At the SevenNet-l3i5 (machine-learned potential) level, Hg5STe4 (R3m) shows an enthalpy of formation of -0.1 eV atom⁻¹.
According to DFT (PBEsol), PbMoS4 (Cmmm) has a net spin moment of 0.1 μB per atom.
According to DFT (PBE), HfZr2TiO8 (Cmmm) (-2% biaxial strain in the (001) plane) has a cell volume per atom of 12 Å^3/atom.
At the DFT (PBE) level, Fe2AlB2 MAB phase ((001)-plane biaxial strain: +0.8%) shows a longest Al bond length in the first coordination shell of 2.296 angstrom and a strain along the (001) plane normal of -0.632 %.
According to DFT (LDA), Pt3Fe (P4/mmm) has a unit-cell parameter a of 3.842 angstrom, a lattice parameter c of 3.806 angstrom, a mass per unit volume of 18.95 g cm⁻³, a ⟨d_NN⟩ of 2.704 angstrom, a shortest Fe–neighbor distance in the first coordination shell of 2.704 angstrom and a longest Fe bond length in the first coordination shell of 2.716 angstrom. In experiments on Pt3Fe (isoferroplatinum, Pm-3m), the density is 18.41 g/cm³ (calculated from X-ray cell).
At the PBE+D3(BJ) level, BiTe (P-3m1) shows a unit-cell parameter a of 4.427 angstrom, a lattice parameter c of 23.80 angstrom, a mass per unit volume of 8.302 g cm⁻³, a ⟨d_NN⟩ of 3.103 angstrom and a shortest distance between bismuth and a neighbouring atom of 3.062 angstrom. Experiment gives it a = 6.47 Å (298 K) and a density of 8.23 g/cm³ (tsumoite).
At the PBE+D3(BJ) level, 1T-titanium diselenide (P-3m1) shows a cell volume per atom of 20 Å^3/atom. As measured, it has a volume of 21.80 Å³/atom (diffraction).
According to DFT (r2SCAN), HgRuP2 (R3m) has a cell volume per atom of 21 Å^3/atom.
According to Tersoff (force field), Ge7Si (P3m1) (-1% biaxial strain in the (0001) plane) has an E_strain of 2.642 meV atom⁻¹ and an average in-plane normal stress (+ tensile, − compressive) of -1.940 GPa.
At the rev-vdW-DF2 level, LiTiV2O6 (Cm) (remark: doubtful: so small a gap may close between the k-points) shows a computed bandgap energy of 0.0 eV.
According to MACE-MPA-0 (machine-learned potential), Pb2InAsO6 (P4/mmm) (remark: without LO-TO splitting) has a highest optical phonon frequency at Γ of 720 cm⁻¹.
At the DFT (LDA) level, zinc-blende scandium mononitride shows a cell volume per atom of 14 Å^3/atom. Experiment gives ScN (Fm-3m) a volume of 10.94 Å³/atom (diffraction).
According to DFT (PBE), chalcopyrite CuInSe2 (I-42d) (+0.75% uniaxial strain along [110]) has a cell volume per atom of 26 Å^3/atom. Measurements on unstrained CuInSe2 (I-42d) find a volume of 24.30 Å³/atom (293 K, diffraction).
At the DFT (PBEsol) level, Co3NiCu (R3m) shows a unit-cell parameter a of 2.454 angstrom, a lattice parameter c of 30.39 angstrom, a mass per unit volume of 9.401 g cm⁻³, a ⟨d_NN⟩ of 2.428 angstrom, a shortest Cu–neighbor distance in the first coordination shell of 2.454 angstrom and a longest Cu bond length in the first coordination shell of 2.530 angstrom.
According to SevenNet-0 (machine-learned potential), W2GeSi3 (Cmmm) has a compression modulus of 188 GPa.
According to DFT (PBE), LaTi2S4I (P4/mmm) has a lowest zone-centre optic mode frequency (negative when imaginary) of 38.00 cm⁻¹.
At the MACE-MPA-0 (machine-learned potential) level, Ta3Nb3V2N8 (P3m1) ((0001)-plane biaxial strain: -0.8%) shows an E_strain of 2.836 meV atom⁻¹ and an average in-plane normal stress (+ tensile, − compressive) of -5.492 GPa.
According to DFT (PBE), Sr3CdF8 (Pm-3m) has a lowest zone-centre optic mode frequency (negative when imaginary) of -71.24 cm⁻¹, an average electronic part of the relative permittivity of 2.357, a n_avg (long-wavelength limit, mean over directions) of 1.535 and an extraordinary minus ordinary refractive index of 0.000.
According to PET-MAD-S 1.6 (machine-learned potential), InY3Al2N6 (P3m1) has a Hill-averaged shear modulus G_H of 46.68 GPa, a Hill Young's modulus E_H of 125.7 GPa, a C11 of 198.3 GPa, a C12 of 90.89 GPa, a C13 of 111.4 GPa and a C33 of 204.1 GPa.
At the DFT (PBEsol) level, Sr2CaF6 (Immm) (+3.6% biaxial strain in the (001) plane) (remark: without LO-TO splitting) shows a highest optical phonon frequency at Γ of 325 cm⁻¹.
At the HSE06@PBE level, InAl3O6 (R3) ((10-10)-plane biaxial strain: +1.5%) shows a computed bandgap energy of 5.3 eV.
At the PBE+U level, CrVO3 (R3c) shows a highest spin magnetic moment among all atomic sites of 2.900 μB.
According to PBE+D3(BJ), Janus SnSSe (P3m1) (+1.2% biaxial strain in the (0001) plane) (remark: without LO-TO splitting) has a highest optical phonon frequency at Γ of 297 cm⁻¹.
At the PET-MAD-S 1.6 (machine-learned potential) level, LiSbS2 (R3m) (remark: without LO-TO splitting) shows a highest optical phonon frequency at Γ of 356 cm⁻¹.
According to MACE-MPA-0 (machine-learned potential), Sr2HfZrO6 (C2/m) has a cell volume per atom of 14 Å^3/atom.
According to DFT (PBEsol), Ca2PbMnO6 (I4/m) has a mass per unit volume of 6.079 g cm⁻³, a ⟨d_NN⟩ of 2.021 angstrom, a unit-cell parameter a of 5.445 angstrom, a lattice parameter c of 8.076 angstrom and an average Mn-site bond length (6 nearest neighbors) of 1.890 angstrom.
At the DFT (PBE) level, Pb2ZrTiO6 (P4mm) shows a cell volume per atom of 14 Å^3/atom.
At the PET-OMat-S (machine-learned potential) level, wurtzite GaSb (P63mc) (+2% biaxial strain in the (10-10) plane) shows a lowest zone-centre optic mode frequency (negative when imaginary) of 40.26 cm⁻¹.
At the DFT (LDA) level, NaK3H4 (Pmmm) (remark: without LO-TO splitting) shows a highest optical phonon frequency at Γ of 848 cm⁻¹.
At the mBJ level, Sn3N4 (P31c) (remark: doubtful) shows a hole eff. mass (directional harmonic avg.) of 1.769 m₀.
At the PET-MAD-S 1.6 (machine-learned potential) level, AlSb (I-4m2) shows a cell volume per atom of 23 Å^3/atom. In the lab, AlSb (F-43m) shows a volume of 28.86 Å³/atom (diffraction).
At the DFT (PBE) level, iron platinum (Imm2) shows a density of states N(E) averaged over approximately E_F ± 0.2 eV of 0.720 states/eV per atom, a spin polarization P close to the Fermi level of -48.44 % and a highest spin magnetic moment among all atomic sites of 3.017 μB. Experimentally, FePt (P4/mmm) has an ordered moment of 2.8 μB (for Fe).